HSE06@PBE predicts that ordered In0.5Al0.5P0.5As0.5 (Pmm2, no. 25) (-4.5% biaxial strain parallel to (001), zero out-of-plane strain) has a calculated band gap of 1.44 eV.

GGA-PBE predicts that NiMnVTi (P4mm, no. 99) has a density of states within about 0.2 eV of the Fermi level of 1.256 states/eV per atom and a mean Fermi velocity of 2.211 10⁵ m/s.

LDA gives Ni5Pd4Fe2Mn (Pmm2, no. 25) a density of states within about 0.4 eV of the Fermi level of 1.001 states/eV per atom, a spin polarisation near the Fermi level of -34.88 % and a largest spin moment on one atom of 3.346 μB.

rev-vdW-DF2 predicts that CrSBr (Pmmn) has a volume of 22.0 Å³/atom.

PET-OMat-S (machine-learned potential) gives Ti2NbC2Si (P-6m2, no. 187) an elastic constant C44 of 148.3 GPa, a Poisson's ratio (Hill average) of 0.233, a longitudinal speed of sound in a polycrystal of 8.270 km/s, a transverse speed of sound in a polycrystal of 4.877 km/s and an elastic Debye temperature of 694.0 K.

GGA-PBE gives Sr2AlNbO6 (P4/mmm) (+0.75% uniaxial strain along [100]) a volume of 12.4 Å³/atom.

As measured, RbCl (Fm-3m) has a band gap of 8.2 eV (NaCl type). r²SCAN gives rock-salt RbCl (Fm-3m) a calculated band gap of 5.55 eV.

SevenNet-0 (machine-learned potential) predicts that NbPb2ScO6 (Pmm2, no. 25) (shear strain of +1.5% between the [010] and [001] directions) (remark: doubtful: the cells may differ in a second way, such as a distortion that only some of them made, so their differences needn't come from the stated change) has an energy relative to the unstrained cell of 0.379 meV/atom and a shear stress of 0.564 GPa.

Measurements on unstrained MgTe (β, wurtzite, P63mc) find a band gap of 3.49 eV (direct). HSE06@PBE predicts that wurtzite MgTe (+1% strain applied along the [1-100] axis) has a calculated band gap of 3.25 eV.

Experimentally, TiCaO3 (orthorhombic perovskite, Pnma) has a band gap of 3.5 eV. GW (G0W0@PBE) gives TiCaO3 (R3m, no. 160) a calculated band gap of 4.07 eV.

r²SCAN predicts that β-AuMn (-1.5% (111) biaxial strain) has a net magnetic moment of 0.00 μB/atom.

GGA-PBE gives GaPb3PO7 (P6_3mc, no. 186) a volume of 16.9 Å³/atom.

GGA-PBE predicts that SnGeO4 (P-421m) (remark: doubtful: it includes the strain energy of another functional's geometry) has a formation energy of -1.58 eV/atom.

PBE+D3(BJ) predicts that VMo3S7Se (Cm, no. 8) (shear strain of +1.12% between the [001] and [010] directions) has an energy relative to the unstrained cell of 0.543 meV/atom and a shear stress of 0.901 GPa.

In experiments on FeSi (P213), the smallest direct gap is 0.07 eV (cubic FeSi (B20), single crystal, 7 K, spectroscopic ellipsometry). LDA gives epsilon-FeSi (P2_13, no. 198) (remark: doubtful: the gap is so narrow that the bands may be crossed or inverted) a calculated smallest direct gap of 0.141 eV.

GGA-PBEsol predicts that K2S3 (Cmc2_1, no. 36) (+1.5% (001) biaxial strain) has a longest distance from K to its first shell of neighbours of 3.593 Å and a strain normal to the (001) plane of -1.028 %.

When SnO2 (tetragonal, P42/mnm) is measured, the formation enthalpy is -580.7 kJ/mol (298 K). GGA-PBEsol predicts that SnO2 (P6_3/mmc, no. 194) has a formation energy of -1.24 eV/atom.

GGA-PBEsol predicts that Cd6Se5Te (R3, no. 146) (+3% strain applied along the [0001] axis) has a calculated smallest direct gap of 0.370 eV.

Experiment gives Ag2S (α) a band gap of 0.9 eV (bulk, approximate). HSE06+D4 gives Ag2S (Pn-3m, no. 224) a calculated band gap of 2.79 eV.

PET-OMat-S+D3(BJ) (machine-learned potential) predicts that chalcopyrite InLiSe2 has a volume of 25.6 Å³/atom.

As measured, unstrained SiO2 (P42/mnm) has an optical gap of 8.75 eV (single crystal, 290 K, optical absorption threshold). HSE06@PBE predicts that SiO2 (P6_322, no. 182) (+1.5% biaxial strain parallel to (11-20), zero out-of-plane strain) has a calculated smallest direct gap of 7.215 eV.

GGA-PBE predicts that HfCdCu2O4 (C2/m, no. 12) has a lattice constant a of 11.84 Å, a lattice constant b of 3.308 Å, a lattice constant c of 6.116 Å, a density of 6.836 g/cm³, a mean distance to the nearest neighbour of 1.933 Å and a β of the conventional cell of 102.1 °.

PET-OMat-S (machine-learned potential) gives ordered Hg0.5Zn0.5S (P6_3mc, no. 186) (ordering with P3m1 symmetry, 50% of pairs unlike) an energy relative to the P3m1 order with 25% unlike pairs of -1.908 meV/atom.

GGA-PBEsol gives Zn2AuMn3 (P-3m1, no. 164) a volume of 14.1 Å³/atom.